Calculations on FeSc2Si2 (space group P4/mbm) with GGA-PBEsol yield a formation energy of -0.74 eV per atom.

With r²SCAN+rVV10, we obtain for Cs₂ScAgH₆ (space group Fm3̄m, No. 225) a calculated minimum direct band gap of 2.556 eV.

With r²SCAN, we obtain for Hf₂MnCo₃ (space group R3̄m, No. 166) (-1.5% biaxial strain parallel to (0001), zero out-of-plane strain) a DOS near EF (about ±0.2 eV) of 0.621 states/eV per atom, a spin polarization P close to the Fermi level of -22.16 % and a largest local spin magnetic moment μ_spin of 2.753 Bohr magnetons.

Calculations on YRhH₆ (space group R3̄m, No. 166) with PET-OMat-S (machine-learned potential) yield a bulk modulus B0 of 65 GPa.

Calculations on C₄H₁₂F₄O₂S₂Pb₂ (space group P1̄, No. 2) (at a pressure of 4.5 GPa) with r²SCAN+rVV10 yield a me* of 1.56 m_0.

With GGA-PBEsol, we obtain for LaAu₂GeSb (space group P4/nmm, No. 129) a formation energy of -0.61 eV per atom.

With GGA-PBEsol, we obtain for B₄PAsSb₂ (space group Amm2, No. 38) a me* of 0.31 m_0.

With r²SCAN, we obtain for NbPdSi (space group Pnma, No. 62) ((010) plane strained biaxially by +2.4%) a unit-cell parameter a of 6.619 Å, a cell length b of 3.641 Å, a c-axis lattice parameter of 7.631 Å, a crystal density of 8.213 g/cm^3, an average nearest-neighbour interatomic distance of 2.519 Å and a shortest Pd–X distance (X in the first shell) of 2.427 Å. Experimentally, NbPdSi (Pnma) has a = 6.43, b = 3.767, c = 7.444 Å (Guinier powder X-ray diffraction, on the paper's own axes).

With HSE, we obtain for BaAl₂Ga₂O₇ (space group P6₃/m, No. 176) (at a pressure of 6 GPa) a volumetric strain of -3.435 %.

With r²SCAN, we obtain for Rh₅Cu₂ (space group Immm, No. 71) (fixed Co₅Cu₂ cell) an average nearest-neighbour interatomic distance of 2.454 Å and an avg. NN distance at the Rh site (12 neighbors) of 2.497 Å.

Calculations on AgCu₂PTe₄ (space group P1, No. 1) with PET-OMat-S (machine-learned potential) yield a polycrystalline transverse sound velocity of 1.376 km/s and a Debye temperature from elastic constants of 153.2 K.

Calculations on P (space group Pm-3m) with r²SCAN+D3(BJ) (remark: doubtful) yield a volume of 14.1 Å³ per atom. Experimentally, P (Cmce) has a volume of 19.03 Å³/atom (293 K, diffraction).

Calculations on Fe₃N (triiron nitride) (space group P6₃22, No. 182) (FM configuration) with vdW-DF2 yield a volume of 10.8 Å³ per atom. When Fe3N (P6322) is measured, the volume is 10.58 Å³/atom (diffraction).

Calculations on C10H20MgO12 (space group P-1) (at 1.5 GPa) with HSE06+D3(BJ) yield a calculated bandgap of 4.20 eV.

Calculations on TaTi₃C₂Si₂ (space group Pmm2, No. 25) (at a pressure of 9 GPa) with GGA-PBEsol (remark: doubtful: the average over energy may be far from the value at the Fermi level itself, and can even change the other way) yield a DOS near EF (about ±0.2 eV) of 0.537 states/eV per atom.

With r²SCAN, we obtain for In₃Ga₄N₆As (space group Cm, No. 8) an avg. NN distance at the N site (4 neighbors) of 2.076 Å.

With r²SCAN+D3(BJ), we obtain for VPt₄Se₈Te₂ (space group P3m1, No. 156) (remark: without LO-TO splitting) a maximum zone-center phonon frequency (no LO-TO splitting) of 237 cm-1.

Calculations on ordered InTe₀.₅Se₀.₂₅S₀.₂₅ (space group R3m, No. 160) ((0001) plane strained biaxially by +0.75%) with r²SCAN+D3(BJ) yield a strain-induced change in total energy of 0.790 meV/atom and a direction-averaged in-plane stress σip (positive for tension) of 0.526 GPa.

With SevenNet-0 (machine-learned potential), we obtain for Ag9Li (space group P4/m) a formation energy of -0.06 eV per atom.

With r²SCAN, we obtain for Na₅NpO₆ (space group C2/m, No. 12) ((100) plane strained biaxially by +2.25%) a unit-cell parameter a of 5.743 Å, a cell length b of 10.16 Å, a c-axis lattice parameter of 5.841 Å, a crystal density of 4.673 g/cm^3, an average nearest-neighbour interatomic distance of 2.177 Å and a shortest O–X distance (X in the first shell) of 1.998 Å. Measurements on Na5NpO6 (C2/m) find a = 5.829, b = 9.996, c = 5.758 Å (298 K, powder X-ray diffraction, on the paper's own axes).

Calculations on C₄H₁₂Ag₂N₄O₈Pt (space group P2₁/c, No. 14) (at a pressure of 1.5 GPa) with DD-RSH-CAM yield a calculated minimum direct band gap of 4.795 eV.

With HSE, we obtain for Li7Al (space group P-1) a calculated bandgap of 0.00 eV.

With PET-OMAD-S (machine-learned potential), we obtain for BeCu₂PbSe₄ (space group I4̄2m, No. 121) an elastic constant C44 of 32.18 GPa, a Poisson's ratio (Voigt–Reuss–Hill average) of 0.338, a polycrystalline longitudinal sound velocity of 3.771 km/s, a polycrystalline transverse sound velocity of 1.866 km/s and a Debye temperature from elastic constants of 223.7 K.

Calculations on Nb₂MoS₄Se₂ (space group P6̄m2, No. 187) with r²SCAN+rVV10 yield a formation energy of -1.10 eV per atom.

Calculations on H-type lanthanum pyrosilicate with r²SCAN yield a volume of 13.2 Å³ per atom. When La2Si2O7 (P-1) is measured, the volume is 13.17 Å³/atom (diffraction).

With HSEsol, we obtain for Ti3MoRu3Co (space group P4mm) (+3% biaxial strain in the (100) plane) (remark: doubtful) a strain-induced change in total energy of 35.97 meV/atom and a direction-averaged in-plane stress σip (positive for tension) of 13.30 GPa.

With r²SCAN, we obtain for Ba₃In₂Bi₄ (space group C2/m, No. 12) (+1.5% strain applied along the [001] axis) a DOS near EF (about ±0.2 eV) of 0.135 states/eV per atom, a strain-induced change in total energy of 0.678 meV/atom and a uniaxial stress (+ tensile, − compressive) of 0.438 GPa.

Calculations on Ta5Al (space group Cmmm) with SCAN yield a DOS near EF (about ±0.2 eV) of 0.920 states/eV per atom.

Calculations on Mn₃FeZn₂Al₂ (space group Fmmm, No. 69) with r²SCAN yield a volume of 13.3 Å³ per atom.

With r²SCAN, we obtain for Zr₂InGe (space group P4/mmm, No. 123) a DOS near EF (about ±0.2 eV) of 0.369 states/eV per atom and an average Fermi velocity of 5.921 10⁵ m/s.

With HSE, we obtain for HfNbZr₂Ti₄As₄ (space group Amm2, No. 38) a calculated bandgap of 0.00 eV.

With r²SCAN, we obtain for Hf₇Co₆ (space group R3̄m, No. 166) a crystal density of 13.07 g/cm^3, an average nearest-neighbour interatomic distance of 2.624 Å, a unit-cell parameter a of 5.182 Å and a mean radius of the first coordination shell around the hafnium site of 2.938 Å.